r2SCAN meta-GGA run on Al2NP (P3m1) finished: mean atomic volume = 14.9 Å³ per atom
HSE06 hybrid DFT run on Cd4ZnS2Te3 (R3m) finished: mean atomic volume = 29.9 Å³ per atom
DFT (PBEsol) run on LaSi2 (P63mc) finished: mean atomic volume = 22.5 Å³ per atom
DFT (PBEsol) run on Ge2N2O (Cc) finished: mean atomic volume = 13.3 Å³ per atom [lab value: Ge2N2O (Cmc21): volume = 13.68 Å³/atom (diffraction)]
PET-MAD-S 1.6 (machine-learned potential) run on niobium silicide NbSi (Cmcm) finished: mean atomic volume = 15.2 Å³ per atom
DFT-LDA run on Mg2Cd2SSe3 (P3m1), +2% equibiaxial strain in (11-20) finished: mean atomic volume = 26.4 Å³ per atom
r²SCAN-L run on beta-cristobalite-type germanium(IV) oxide (I-42d), under uniaxial strain of +1.2% in the [001] direction finished: mean atomic volume = 15.9 Å³ per atom [lab value: unstrained GeO2 (P42/mnm): volume = 9.21 Å³/atom (diffraction)]
DFT-LDA run on Tl2SeI4 (I4/mmm) finished: mean atomic volume = 36.6 Å³ per atom
r2SCAN meta-GGA run on Cu2GeTe3 (Imm2) finished: mean atomic volume = 26.8 Å³ per atom
optB88-vdW run on V2TaWGe8 (P-1) finished: mean atomic volume = 16.0 Å³ per atom
DFT-LDA run on hafnium nickel silicide HfNi2Si2 (I4/mmm), under an applied pressure of 5 GPa finished: mean atomic volume = 12.7 Å³ per atom
r²SCAN+SOC run on Y2PdSn3 (Cm) finished: mean atomic volume = 24.2 Å³ per atom
r2SCAN meta-GGA run on PtPd2Li intermetallic (P4/mmm) finished: mean atomic volume = 14.2 Å³ per atom
HSE06 hybrid DFT run on Hg6S2Te3Se (Cm) finished: mean atomic volume = 31.1 Å³ per atom
PET-MAD-S 1.6 (machine-learned potential) run on α-elemental tin, +4.5% equibiaxial strain in (001) finished: mean atomic volume = 37.0 Å³ per atom [lab value: unstrained Sn (Fd-3m): volume = 34.19 Å³/atom (diffraction)]
DFT (PBEsol) run on platinum rhodium boride PtRhB2 (I-4m2), under an applied pressure of 4.5 GPa finished: mean atomic volume = 12.9 Å³ per atom
rVV10 run on ZrMoWO8 (P3m1) (remark: doubtful: it relaxed to a cell whose proportions differ from the given one's by over 8%) finished: mean atomic volume = 16.0 Å³ per atom
r2SCAN meta-GGA run on Ba2Y2LiAg3 (I4mm) finished: mean atomic volume = 29.0 Å³ per atom
DFT (PBEsol) run on Sn4SSe2Te (P4/mmm) finished: mean atomic volume = 26.9 Å³ per atom
DFT (PBEsol) run on TaSnSe2 (P-6m2), -2.25% uniaxial strain along [1-100] finished: mean atomic volume = 22.6 Å³ per atom
N12 run on MgHg4S3Te2 (R3m) finished: mean atomic volume = 29.0 Å³ per atom
r2SCAN meta-GGA run on Ag2Te2S (C2/m) finished: mean atomic volume = 27.4 Å³ per atom
HSE06 hybrid DFT run on sodium lutetium niobium oxide NaLu2NbO6 (R3) finished: mean atomic volume = 13.3 Å³ per atom
HSE06 hybrid DFT run on zirconium aluminum nitride Zr6AlN (R-3) finished: mean atomic volume = 20.0 Å³ per atom
DFT-LDA run on delta-Pd2Al3 finished: mean atomic volume = 15.5 Å³ per atom
r2SCAN meta-GGA run on Mg2Ag2Ga2Se3S3 (P1) finished: mean atomic volume = 23.6 Å³ per atom
r2SCAN meta-GGA run on potassium rubidium yttrium iodide K2RbYI6 (R3) finished: mean atomic volume = 49.4 Å³ per atom
PET-MAD-S 1.6 (machine-learned potential) run on titanium tin oxide TiSnO4 (I4_1md) finished: mean atomic volume = 11.3 Å³ per atom
PET-OMat-S (machine-learned potential) run on BaScAu2 intermetallic (P4/mmm) finished: mean atomic volume = 25.3 Å³ per atom
PET-OMat-S (machine-learned potential) run on CrB-type YGe, under uniaxial strain of -1.2% in the [100] direction finished: mean atomic volume = 22.8 Å³ per atom
GAM run on copper cadmium aluminum telluride CuCdAlTe3 (Cm) finished: mean atomic volume = 32.6 Å³ per atom
DFT-LDA run on B2 TiRu (Pm-3m) finished: mean atomic volume = 13.8 Å³ per atom [lab value: volume = 14.47 Å³/atom (diffraction)]